In experiments on Ge2SSe (alloy, Pnma), the ionisation energy is 5.6 eV (XPS). At the HSE06@PBE level, a 2D slab of Ge2SSe (Pmc2_1, No. 26) (4 monolayers) (remark: doubtful) shows an ionisation energy of 4.52 eV.
At the PBE level, Be4La2YScO10 (P1, No. 1) (remark: doubtful: it includes the strain energy of another functional's geometry) shows a heat of formation of -3.16 eV atom⁻¹.
Experiment gives BaTiO3 (Pm-3m) a band gap of 3.41 eV (thermal gap from high-temperature equilibrium conductivity (above 600 C), conductivity minimum vs PO2). At the HSE06 level, cubic perovskite barium titanate shows a calculated E_g of 3.22 eV.
According to PBE, a CaInAlO4(11-20) slab (R3m, No. 160) (8.5 Å thick) has an ionisation energy of 4.87 eV.
According to PET-OMat-S (machine-learned potential), the Te_Se defect (6-fold site) in Bi2Se (P-3m1, No. 164) (1 out of 12) has an energy of substitution of 0.22 eV.
According to r²SCAN+D3(BJ), Ga2Al2Se3S (P3m1, No. 156) (remark: doubtful: it includes the strain energy of another functional's geometry) has a heat of formation of -0.80 eV atom⁻¹.
At the r2SCAN level, LiSbO3 (lithium antimonate) (R-3, No. 148) shows a heat of formation of -1.82 eV atom⁻¹.
At the MEAM (force field) level, a PdNi(11-20) slab (R-3m, No. 166) (5.4 Å thick) shows a specific surface energy of 1.66 J/m².
At the PBE level, the O_i⁰ defect in hexagonal close-packed zinc (supercell size: 36 atoms, reference: pure elements) (remark: doubtful: the k-mesh, or the interpolation on it, may be too coarse) shows a formation enthalpy of -1.13 eV.
At the PBE+D3(BJ) level, the Sn_Bi defect (next to 6 S) in Bi2Sb2S3Te3 (Cm, No. 8) (1 out of 6) shows a unit-cell edge length a of 7.134 Å, a b-axis length of 4.123 Å, a unit-cell parameter c of 19.09 Å, a mean dopant-site bond length (CN = 6) of 2.823 Å and a lattice volume change on a per-atom basis of -1.091 %.
According to PBEsol, a (100) thin film of WMoSi4 (~8 Å slab cut parallel to the {001} planes of the tetragonal parent structure) has a N(E) within ~0.2 eV of E_F of 0.566 states/eV per atom.
In experiments on the (100) surface of Ga2O3 (C2/m), the electron affinity is 4 eV (single crystal, (100) face, photoemission spectroscopy). At the PBE level, a monoclinic gallium oxide(100) slab (6.1 Å thick) shows an electron affinity χ of 4.98 eV.
According to LDA, a ZrSiC2(11-20) slab (R3m, No. 160) (8.2 Å thick) has an ionisation energy of 3.99 eV.
According to PBEsol, a GaAlSb2(11-20) slab (R3m, No. 160) (8.7 Å thick) has an avg. NN distance r_NN of 2.648 Å, a z_max − z_min of the slab's atomic positions of 7.182 Å and a shortest interatomic distance d_min of 2.629 Å.
According to PBE, the (11-20) surface of Al2PAs (R3m) (3.9 Å film) has an ionisation energy of 5.90 eV.
According to PBEsol, Sc2Ti2O7 (C2/m, No. 12) has an ω_max(Γ) of the simulation cell of 870.8 cm⁻¹.
At the WC level, the (110) surface of IrSn4 (Ccce) (8.4 Å film) shows a N(E) within ~0.2 eV of E_F of 0.475 states/eV per atom.
At the r2SCAN level, a sheet of Sn2ZrPtS4Se4 shows an electron affinity χ of 5.38 eV.
According to PBEsol, the (100) surface of K2PtH4 (I4/mmm) (8.5 Å film) has a z_max − z_min of the slab's atomic positions of 7.869 Å and a shortest interatomic distance d_min of 1.639 Å.
According to PET-OMat-S (machine-learned potential), Ta2NbC3 (Immm, No. 71) has a G_VRH of 173.8 GPa and a VRH Young's modulus of 438.6 GPa.
At the MS2 level, HfTiO4 (hafnium titanate) (I4_1/a, No. 88) (remark: doubtful: it includes the strain energy of another functional's geometry) shows a mixing energy relative to HfO2 and TiO2 in the P42/nmc structure of -60.78 meV atom⁻¹.
When SrSnO3 (perovskite, Pnma) is measured, the optical gap is 4.06 eV. According to HSE06@PBE, cubic strontium stannate has a calculated E_g of 2.77 eV.
According to MACE-MPA-0+D3(BJ) (machine-learned potential), the Pb_Bi defect (site 3 of 5) in Bi5SbSe6 (P3m1, No. 156) (1 out of 15) has an energy of substitution of -0.21 eV.
When ThSiO4 (I41/amd) is measured, a = 7.143, c = 6.327 Å (thorite (zircon type), 298 K, X-ray diffraction) and the density is 6.7 g/cm³ (thorite). According to r2SCAN, thorite (thorium silicate) has a unit-cell edge length a of 7.151 Å, a unit-cell parameter c of 6.328 Å, a density of 6.653 g/cm3, an avg. NN distance r_NN of 1.760 Å and a mean interatomic distance between silicon and its 4 nearest neighbouring atoms of 1.637 Å.
At the PBE level, PtZn2 (Fm-3m, No. 225) shows a unit-cell edge length a of 5.979 Å.
At the PBEsol level, the (11-20) surface of Ga2Te3 (R-3m) (8.1 Å film) shows an avg. NN distance r_NN of 2.621 Å, a z_max − z_min of the slab's atomic positions of 9.283 Å and a shortest interatomic distance d_min of 2.574 Å.
At the PBE level, a 2D slab of Mo2S3Se (Cm, No. 8) (2 monolayers) (remark: doubtful) shows an electron affinity χ of 4.77 eV.
According to PW91, a 2D slab of BiSbTeSe2 (remark: doubtful: it includes the strain energy of another functional's geometry) has an enthalpy of mixing from the two-dimensional end members BiSbTe3 and BiSbSe3 of the same structure type of 19.70 meV atom⁻¹.
According to r2SCAN, the Sb_S defect (site 1 of 4) in Nb2WMoS8 (P-6m2, No. 187) (1 out of 24) (remark: doubtful: it includes the strain energy of another functional's geometry) has an energy of substitution of 2.45 eV.
At the HSE06 level, GeSb2Te4 (GST124) (R3m, No. 160) shows a calculated lowest direct bandgap of 0.421 eV.
At the HSE06@PBE level, a Ga3AlP2As2(010) slab (Cm, No. 8) (6.0 Å thick) shows a calculated E_g of 1.03 eV.
According to r2SCAN, Ni3C (R-3c) has a N(E) within ~0.2 eV of E_F of 0.616 states/eV per atom.